First-principles data

Within HSE06@PBE, alpha-molybdenum trichloride is found to have a calculated VBM–CBM gap of 1.60 eV.
A neutral Pd vacancy (next to 6 Pd and 2 Zn) in LaYPd5Zn5 (P3m1) (36-atom cell) was studied in DFT (PBE), where its average DOS within approximately ±0.4 eV of the Fermi level equals 0.432 states/eV per atom.
Within DFT (PBE), a (001) film of lanthanum monoselenide (about 9 Å thick, with Gd for the outermost La) (remark: doubtful) is found to have an average DOS within approximately ±0.2 eV of the Fermi level of 1.550 states/eV per atom and a spin polarization near E_F of -74.61 %.
Within HSE06@PBE, the (11-20) surface of NaSbSSe (R3m) (6.1 Å film) is found to have a calculated minimum direct energy gap of 1.389 eV.
A (010) slab of ScInN2 (Pmmn, #59) (9.0 Å film) was studied in DFT-LDA, where its average nearest-neighbor distance ⟨d_NN⟩ equals 2.212 Å, its slab thickness d between the centres of the outermost atoms equals 6.840 Å and its shortest interatomic distance equals 2.141 Å.
Within DFT (PBE), the (110) surface of Ti2HfCN2 (I4/mmm) (4.4 Å film) is found to have an average DOS within approximately ±0.2 eV of the Fermi level of 0.488 states/eV per atom.
Within DFT (PBEsol), the (10-10) surface of Ta2NbN3 (P-62m) (4.5 Å film) is found to have an E_surf of 3.64 J/m2.
Within DFT-LDA, a (100) slab of tetragonal yttrium oxychloride (5.9 Å film) (remark: doubtful: it includes the strain energy of another functional's geometry) is found to have an E_surf of 1.31 J/m2.
A sheet of CdSnS3 (R3m, #160) (3 layers) was studied in PBE+D3(BJ) (remark: doubtful), where its vacuum work function equals 6.65 eV.
barium disilicide (I41/amd, #141) was studied in r2SCAN meta-GGA (remark: doubtful: it includes the strain energy of another functional's geometry), where its formation enthalpy equals -0.35 eV/atom. As measured, BaSi2 (Pnma) has a formation enthalpy of -36.6 kcal/mol (298 K).
Within DFT (PBEsol), a neutral Mg interstitial in Mg2STe (P3m1) (32-atom cell) (remark: doubtful) is found to have a total spin magnetic moment of the cell of 0.222 Bohr magnetons and a highest spin moment of any atom of 0.054 Bohr magnetons.
Within r2SCAN meta-GGA, the (11-20) surface of Mg3P2 (P-3m1) (6.2 Å film) is found to have a VBM depth below vacuum of 4.77 eV.
vacancy-ordered double perovskite Rb2SnBr6 (Fm-3m) was studied in SevenNet-l3i5 (machine-learned potential), where its formation enthalpy equals -1.31 eV/atom.
A P-for-Te substitution (3-fold site) in a sheet of Sb2SeTe2 (1 in 14) was studied in DFT (PBEsol) (remark: doubtful), where its vacuum work function equals 4.94 eV.
Within r2SCAN meta-GGA, a (010) film of TiSi (about 8 Å thick) is found to have an average DOS within approximately ±0.2 eV of the Fermi level of 0.737 states/eV per atom.
Within rev-vdW-DF2, Sn3Ge5S3Se5 (Pm) is found to have a formation enthalpy of -0.37 eV/atom.
CdZnSe2 (R3m) was studied in HSE06@PBE, where its calculated minimum direct energy gap equals 1.595 eV. Experimentally, CdZnSe2 (alloy, F-43m) has a band gap of 2.1 eV (experimental value quoted from Adachi's 2009 compilation).
A sheet of In3AlGa2Se6 was studied in PET-MAD-S 1.6 (machine-learned potential), where its mixing energy relative to isostructural InGaSe2 and InAlSe2 sheets equals -2.675 meV per atom.
Within DFT (PBE), a N-for-O substitution in rutile hafnia (P42/mnm, #136) (25% N) is found to have a calculated maximum bandgap in the neighbourhood of the Fermi energy of 1.983 eV and a calculated HOMO-LUMO energy gap ΔE_HL of 0.017 eV. In the lab, undoped HfO2 (monoclinic, P21/c) shows a band gap of 5.7 eV.
Within DFT (PBEsol), a Cu-for-Ge substitution in a sheet of germanium selenide (1 in 16) (remark: doubtful) is found to have a substitution energy of 0.74 eV.
A (010) slab of Na2MnCl4 (Pbam, #55) (11.7 Å film) was studied in revPBE, where its VBM depth below vacuum equals 5.26 eV.
Within r²SCAN+rVV10, a Bi-for-Sn substitution in SnSi5Ge6 (P3m1, #156) (1 in 4) is found to have a calculated HOMO-LUMO energy gap ΔE_HL of 0.000 eV.
Within r2SCAN meta-GGA, a (11-20) slab of Al2PAs (R3m, #160) (7.9 Å film) is found to have a VBM depth below vacuum of 5.84 eV.
Al substituting for Hg in potarite (PdHg) (P4/mmm) (1 in 16) was studied in DFT (PBEsol), where its average DOS within approximately ±0.4 eV of the Fermi level equals 0.311 states/eV per atom.
The neutral Te self-interstitial in W4Se5Te3 (P3m1, #156) (36-atom cell) was studied in B3LYP (remark: doubtful: the cells may differ in a second way, such as a distortion that only some of them made, so their differences needn't come from the stated change), where its calculated maximum bandgap in the neighbourhood of the Fermi energy equals 0.782 eV and its calculated HOMO-LUMO energy gap ΔE_HL equals 0.782 eV.
Within Stillinger-Weber (force field), Zn4SSeTe2 (Cm, #8) is found to have a bulk elastic modulus of 82 GPa.
Within PBE0@PBE, a (100) slab of Al4N3F3 (C2, #5) (8.1 Å film) is found to have an electron affinity of 2.56 eV.
A neutral Hg-on-Cd antisite defect in CdHg3SeTe3 (Pmm2, #25) (32-atom cell) was studied in DFT (PBEsol), where its average displacement of first-nearest-neighbor atoms away from the defect site equals 0.013 Å and its maximum host-atom displacement equals 0.014 Å.
GeSi3 (R3m, #160) (under +4.5% of biaxial strain in the (0001) plane ({111} on the underlying cubic axes)) was studied in DFT (PBE), where its calculated HOMO-LUMO energy gap ΔE_HL equals 0.180 eV and its calculated maximum bandgap in the neighbourhood of the Fermi energy equals 0.201 eV.
A (100) film of YScN2 (about 8 Å thick ({110} on the underlying cubic axes)) was studied in DFT (PBEsol), where its calculated VBM–CBM gap equals 0.00 eV.
The (11-20) surface of wurtzite MgO (P63mc) (16.5 Å film) was studied in HSE06 hybrid DFT, where its calculated minimum direct energy gap equals 4.718 eV. Experimentally, bulk MgO (Fm-3m) has a band gap of 7.6 eV.
Within DFT (PBE), Ca2ZrTiO6 (C2/m, #12) (remark: doubtful) is found to have a hole conductivity effective mass (directional harmonic mean) of 2.192 mₑ.